Calculated properties

Task: estimate the HSE06 result for ZrSe2 (No. 164) (+1% uniaxial strain along [1-100]) (remark: doubtful: the step to a band edge, which was taken from another method's bands, may not hold here).
Answer: computed smallest direct gap 1.585 eV
In experiments on unstrained ZrSe2 (P-3m1), the smallest direct gap is 1.61 eV.

Task: estimate the GW (G0W0@PBE) result for SiGe (No. 51).
Answer: computed smallest direct gap 1.049 eV

Q: What does HSE06@PBE give for GeSiO4 (No. 8) (-3% biaxial strain in the (100) plane)?
A: The computed smallest direct gap is 6.316 eV.

Q: What does PBE0@PBE give for InGaAl5As7 (No. 8)?
A: The computed smallest direct gap is 2.396 eV.

Q: What does HSE06@PBE give for Na2Sn2O3 (No. 166)?
A: The computed smallest direct gap is 2.170 eV.

Q: What does HSE06 give for gamma-HMnO2 (P21/c) (at 16 GPa)?
A: The computed smallest direct gap is 2.974 eV and the largest spin moment on one atom is 3.710 μB.

Q: What does PBE0 give for Pb3SnTi2O9 (No. 8) (-1% uniaxial strain along [010]) (remark: doubtful: the cell may not be fully relaxed)?
A: The computed smallest direct gap is 4.683 eV.

Q: What does HSE06@PBE give for Li4GeCO6 (No. 5) (at 8 GPa)?
A: The computed smallest direct gap is 6.738 eV.

Task: estimate the HSE06 result for w-BN (P63mc).
Answer: computed smallest direct gap 9.894 eV
Measurements on BN (hexagonal (layered), P63/mmc) find a smallest direct gap of 6.42 eV (film, 300 K, photocurrent excitation spectroscopy).

Task: estimate the r²SCAN result for a sheet of GaS (on the lattice of GaSe).
Answer: computed smallest direct gap 2.016 eV

Task: estimate the HSE06 result for Sr3HfTi2O9 (P-3m1) (-3% biaxial strain in the (0001) plane).
Answer: computed smallest direct gap 4.029 eV

Task: estimate the r2SCAN+rVV10 result for In2Ga2SeTe3 (Fmm2) (+1.2% biaxial strain in the (001) plane) (remark: doubtful: the gap is so narrow that the bands may be crossed or inverted).
Answer: computed smallest direct gap 0.090 eV

Task: estimate the PBE result for YGaN2 (No. 164).
Answer: computed smallest direct gap 0.670 eV

Q: What does HSE06@PBE give for cubic spinel ZnIn2O4 (+2.4% uniaxial strain along [001])?
A: The computed smallest direct gap is 2.569 eV.

Q: What does PBE0 give for sodalite-type MgO (-3% biaxial strain in the (001) plane)?
A: The computed smallest direct gap is 5.055 eV.
Measurements on unstrained MgO (Fm-3m) find a band gap of 7.8 eV (direct).

Q: What does HSE03 give for HfZrTi2O8 (No. 21)?
A: The computed smallest direct gap is 3.464 eV.

Q: What does SCAN give for rock-salt ScN (Fm-3m) (+2.4% biaxial strain in the (001) plane)?
A: The computed smallest direct gap is 1.304 eV.
As measured, unstrained ScN (rock-salt, Fm-3m) has a smallest direct gap of 2.1 eV.

Task: estimate the rev-vdW-DF2 result for In3AlN4 (No. 12) (+1% uniaxial strain along [001]).
Answer: computed smallest direct gap 1.329 eV

Q: What does RPBE give for cubic perovskite SrZrO3 (at 5 GPa)?
A: The computed smallest direct gap is 3.642 eV.

Task: estimate the MS2 result for Cs3LuBr6 (No. 225).
Answer: computed smallest direct gap 4.788 eV

Task: estimate the PBE result for Cs2IBr (No. 166).
Answer: computed smallest direct gap 3.876 eV

Task: estimate the PBE+U result for GeHf2O6 (No. 5).
Answer: computed smallest direct gap 4.225 eV

Task: estimate the PBE+U result for Hg2Zn6S7Se (No. 156) (+2% biaxial strain in the (11-20) plane).
Answer: computed smallest direct gap 0.661 eV

Q: What does HSE06@PBE give for a sheet of WAsBr (+2% biaxial strain in its plane)?
A: The computed smallest direct gap is 1.377 eV.